DFT results

1. FeScO3 (space group R3c): DFT (PBEsol) electronic DOS in a window of about ±0.2 eV centered on the Fermi energy 0.608 states/eV per atom, max. atomic spin moment ms 0.910 μB; vs observed: ordered moment 3.71 μB (for Fe, 5 K, neutron powder diffraction)
2. Ga2B3P5 (space group Imm2): RPBE (remark: doubtful: it includes the strain energy of another functional's geometry) heat of formation -0.18 eV atom⁻¹